Co3Pd3Sn2 in R3m; RPBE; density of states within about 0.2 eV of the Fermi energy: 0.930 states/eV per atom; spin polarization around the Fermi energy: -59.56 %; highest spin moment of any atom: 1.758 Bohr magnetons
Sc2ZnPb in P4/mmm; PET-OMat-S (machine-learned potential); arithmetic mean of the Voigt and Reuss shear moduli: 19.47 GPa; polycrystalline Young's modulus (Hill): 53.17 GPa; elastic modulus C11: 76.63 GPa; elastic modulus C12: 64.24 GPa; elastic modulus C13: 59.36 GPa; elastic modulus C33: 73.38 GPa
ordered ZnS0.5Se0.5 in P3m1; PET-OMAD-S+D3(BJ) (machine-learned potential); mean atomic volume: 20 Å³ per atom
AgSn3 in Pm-3m, under +3% shear between [001] and [110]; DFT-PBE; mean Fermi velocity ⟨vF⟩: 8.080 10⁵ m/s; shear stress σs: 0.505 GPa
CaAgNiP2 in I-4m2; DFT-PBE; calculated band gap: 0.0 eV
CuCl in Fm-3m; GFN1-xTB (tight binding); Poisson's ratio (Voigt–Reuss–Hill average): 0.364; polycrystalline P-wave velocity: 4.920 km/s; polycrystalline shear wave velocity: 2.273 km/s; Debye temperature from elastic constants: 298.0 K; vs lab value: CuCl (F-43m): Debye temperature = 179 K; CuCl (zincblende, F-43m): Poisson's ratio = 0.396 (Hill average from single-crystal stiffnesses, ultrasonic pulse), longitudinal speed of sound = 3.512 km/s (Hill average from single-crystal stiffnesses, ultrasonic pulse), transverse speed of sound = 1.456 km/s (Hill average from single-crystal stiffnesses, ultrasonic pulse)
Ruddlesden–Popper Ba3Sn2O7; DFT-r2SCAN; arithmetic mean of the Voigt and Reuss shear moduli: 68.48 GPa; polycrystalline Young's modulus (Hill): 173.8 GPa; elastic modulus C11: 230.8 GPa; elastic modulus C12: 68.79 GPa; elastic modulus C13: 76.62 GPa
Ag4CuAl5 in P-6m2; DFT-PBEsol; lattice constant a: 2.901 Å; c-axis lattice parameter: 21.52 Å; D_calc: 6.666 g/cm3; mean nearest-neighbour (NN) spacing: 2.706 Å; shortest Cu–neighbor distance in the first coordination shell: 2.555 Å; longest center-to-vertex distance in the Cu coordination polyhedron: 2.555 Å
Sn2HfS5Se in P3m1; GLLB-SC; CBM effective mass: 0.49 m_0
GeV4O7 in P63; PBE+U; lattice constant a: 7.936 Å; c-axis lattice parameter: 5.076 Å
thortveitite-type In2Si2O7, +2.4% axial strain in the [100] direction; PET-OMat-S (machine-learned potential); elastic strain energy: 3.913 meV atom⁻¹; stress along the uniaxial loading direction (positive for tension): 4.169 GPa
FeNiF4 in Cmmm; DFT-PBEsol; highest spin moment of any atom: 3.650 Bohr magnetons
ordered Cd0.2Hg0.8S in I-4m2; DFT-HSE06; calculated lowest direct bandgap: 0.616 eV
YGa3N4 in P-6m2; MACE-MPA-0 (machine-learned potential); E_form: -0.5 eV per atom
RhGe in F-43m; PET-OMat-S (machine-learned potential); E_form: 0.0 eV per atom; vs lab value: RhGe (Pnma): formation enthalpy = -113.8 kJ/mol (direct synthesis calorimetry)
hcp Ni in P63/mmc; EAM (force field); compression modulus: 176 GPa; vs lab value: Ni (fcc, Fm-3m): bulk modulus = 177.3 GPa